Compound & Space group & Case & Method & Volume per atom [Å^3/atom] & measured \\
\hline
Co8Ni4As4P & I4/m & - & GGA-PBE & 12 & - \\
Ga2TeSe & P-6m2 & P-6m2 order with 5% unlike pairs & SevenNet-l3i5+D3(BJ) (machine-learned potential) & 28 & - \\
TiRuBi & P-62m & at 2 GPa & GGA-PBEsol & 18 & - \\
K2TaSbO6 & P4/mmm & - & GGA-PBEsol & 13 & - \\
ε-TaN & P$\bar{6}$2m & under biaxial strain of -1.5% in the (10$\bar{1}$0) plane & GGA-PBE & 11 & unstrained TaN (P-62m): volume = 11.34 Å³/atom (diffraction) \\
α-CsPbCl$_3$ & - & under biaxial strain of +1.6% in the (001) plane & SevenNet-0 (machine-learned potential) & 39 & unstrained CsPbCl3 (Pm-3m): volume = 35.22 Å³/atom (diffraction) \\
La$_2$YAl$_3$O$_9$ & P$\bar{3}$m1 & - & GGA-PBE & 11 & - \\
pre-perovskite PbTiO$_3$ & - & - & GGA-PBEsol & 14 & volume = 14.65 Å³/atom (293 K, diffraction) \\
Cs6CoZnCl10 & I-42m & - & GGA-PBEsol & 33 & - \\
Si$_6$C$_5$Ge & Cm & - & PET-OMAD-S (machine-learned potential) & 12 & - \\
ordered InTe$_{0.5}$S$_{0.5}$ & Fmmm & - & PET-MAD-S 1.6 (machine-learned potential) & 30 & - \\
TiPN$_3$ & Amm2 & - & GGA-PBEsol & 13 & - \\
vacancy-ordered double perovskite Cs$_2$MoCl$_6$ & - & - & MACE-MPA-0 (machine-learned potential) & 35 & volume = 29.58 Å³/atom (293 K, diffraction) \\
HfZrTiN$_3$ & P3m1 & ε_[11$\bar{2}$0] = +1.6%, uniaxial & GGA-PBEsol & 11 & - \\
tetrataenite (NiFe) & - & under biaxial strain of -1.2% in the (001) plane & GGA-PBEsol & 11 & unstrained NiFe (P4/mmm): volume = 11.49 Å³/atom (diffraction) \\
cinnabar HgTe & - & under biaxial strain of +1% in the (0001) plane & GGA-PBE & 34 & unstrained HgTe (F-43m): volume = 34.01 Å³/atom (diffraction) \\
hexagonal MoTe$_2$ & - & under biaxial strain of +2% in the (0001) plane & rVV10 & 28 & unstrained MoTe2 (P63/mmc): volume = 24.96 Å³/atom (diffraction) \\
Mg$_2$Sn$_3$O$_5$ & R3m & - & GGA-PBE & 16 & - \\
AuCu3 & P-6m2 & - & MACE-MPA-0 (machine-learned potential) & 14 & AuCu3 (Pm-3m): volume = 13.08 Å³/atom (diffraction) \\
Sr$_3$Zr$_2$RuO$_9$ & P4/mmm & - & r²SCAN & 14 & - \\
hcp Si & P6$_3$/mmc & - & DFT-LDA & 14 & Si (Fd-3m): volume = 20.02 Å³/atom (298 K, diffraction) \\
SnMoSe$_4$ & P$\bar{6}$m2 & under biaxial strain of +1.5% in the (0001) plane & rev-vdW-DF2 & 23 & - \\
Hf$_2$ZrSiO$_8$ & Cm & - & PET-OMat-S (machine-learned potential) & 13 & - \\
ordered In$_{0.5}$Ga$_{0.5}$Sb & P3m1 & - & GGA-PBE & 33 & - \\